First-principles data

MgPb2TeO6 (space group Fm-3m), +1% biaxial strain in the (001) plane, other dimensions held by CHGNet 0.3.0 (machine-learned potential) => lowest optical phonon at the zone centre (negative if imaginary) -156.8 cm⁻¹
HfNbSeSTe2, isolated sheet, εyy = +4.8%, other strain components zero, y in-plane and ⊥ shortest lattice vector by PBEsol => mean distance to the nearest neighbour 2.641 Å, height between the outermost atoms 3.777 Å, shortest distance from Hf to its first shell of neighbours 2.550 Å, longest distance from Hf to its first shell of neighbours 2.850 Å
MnCuAlSn (space group No. 99), +2.4% equibiaxial strain in (001) by PBE => density of states within about 0.4 eV of the Fermi level 0.628 states/eV per atom, largest spin moment on one atom 2.537 μB
BaScInSi2 (space group No. 65), +1.2% equibiaxial strain in (001) by PBE => density of states within about 0.2 eV of the Fermi level 0.496 states/eV per atom, mean in-plane stress, positive in tension 0.593 GPa
PI3 (space group R-3), -1% uniaxial strain along [1-100] by MACE-MPA-0+D3(BJ) (machine-learned potential) (remark: doubtful: it relaxed to a cell whose proportions differ from the given one's by over 8%) => volume 32.9 Å³/atom
matlockite-type PbFBr by HSE06@PBE => calculated smallest direct gap 3.155 eV
ScVAs2Br2 (space group No. 6) by PBE+D3(BJ) => shortest distance from Sc to its first shell of neighbours 2.669 Å, longest distance from Sc to its first shell of neighbours 2.701 Å
BiIn2GaO6 (space group No. 146) by PBEsol => volume 12.6 Å³/atom
Cr3Si-type Nb3Rh, -1.6% equibiaxial strain in (001) by PBEsol => volume 16.3 Å³/atom; vs experiment: unstrained Nb3Rh (Pm-3n): volume = 16.73 Å³/atom (diffraction)
Zr2N2O (space group No. 11), +1.5% equibiaxial strain in (001) by PBE0@PBE => calculated smallest direct gap 3.350 eV
HfSiC2 (space group No. 156), +1% uniaxial strain parallel to [0001] by PBEsol => mean electron effective mass 0.35 m_e
ordered PbS0.5Se0.5 (space group No. 160) by PW91 => mean electron effective mass 0.61 m_e